BaMn2Bi2 (I4/mmm): theory against experiment

### Lattice constant a
| source | value | notes |
|---|---|---|
| DFT (PBEsol) | 4.387 Å | calculated |
| DFT (r2SCAN) | 4.51 Å | calculated |
| lab | 4.49 Å | ThCr2Si2-type tetragonal, 300 K, powder XRD |

### Lattice constant c
| source | value | notes |
|---|---|---|
| DFT (PBEsol) | 14.15 Å | calculated |
| DFT (r2SCAN) | 14.75 Å | calculated |
| lab | 14.687 Å | ThCr2Si2-type tetragonal, 300 K, powder XRD |

### Debye temperature
| source | value | notes |
|---|---|---|
| r2SCAN+rVV10 | 172 K | calculated |
| lab | 165 K | ThCr2Si2-type tetragonal, single crystal, calorimetric, relaxation calorimetry |